Calculated properties

DFT-PBEsol gives L12 InSc3(111) surface (d_slab = 10.3 Å) a DOS within ~0.2 eV of EF of 1.791 states/eV per atom.
MS2 gives cadmium telluride(110) surface (d_slab = 11.7 Å) an IP of 5.42 eV. When the (110) surface of CdTe (F-43m) is measured, the ionisation energy is 5.8 eV ((110) face).
DFT-PBE predicts that Rh3W(0001) surface (space group P6_3/mmc) (d_slab = 4.4 Å) has a DOS within ~0.2 eV of EF of 1.384 states/eV per atom.
PET-OMat-S (machine-learned potential) predicts that Al5P2As2Sb (space group Imm2) has a ΔEf of -0.44 eV per atom.
DFT-PBE gives trichromium silicide(110) surface (space group Fm-3m) (d_slab = 8.0 Å) (remark: doubtful) a DOS within ~0.2 eV of EF of 0.878 states/eV per atom, a degree of spin polarisation around EF of -14.30 % and a maximum local spin moment of 2.170 Bohr magnetons.
DFT-PBE predicts that the (10-10) surface of wurtzite AlN (space group P63mc) (10.8 Å film) has an IP of 5.74 eV. Measurements on AlN (P63mc) find an ionisation energy of 9.5 eV (air-exposed epitaxial film, unchanged after sputter and anneal, synchrotron ARUPS).
DFT-PBE gives Zn3Sc(0001) surface (space group P6_3/mmc) (d_slab = 8.8 Å) a work function Φ of 3.97 eV.
optB88-vdW predicts that MoNb (space group I4_1/amd) has a DOS within ~0.2 eV of EF of 0.594 states/eV per atom.
DFT-PBEsol gives Cl_O (next to 3 Nb) in niobia (space group Pmmn) (x_Cl = 10%) a calculated maximum gap around the Fermi energy of 1.125 eV and a calculated occupied-unoccupied gap of 0.000 eV. In the lab, undoped Nb2O5 (phase not stated) shows a band gap of 3.48 eV.
DFT-PBE gives Zn2Cd3Se4Te(010) surface (space group Cm) (d_slab = 8.6 Å) an IP of 5.63 eV.
DFT-r2SCAN gives ZrTiCrN3(010) surface (space group Imm2) (d_slab = 6.6 Å) (remark: doubtful: it includes the strain energy of another functional's geometry) an E_surf of 1.34 J m-2.
DFT-PBE predicts that SnZnMgSiO6 (space group R3) has a S-wave velocity of the polycrystalline material of 3.414 km/s and a Debye temperature from elastic constants of 514.0 K.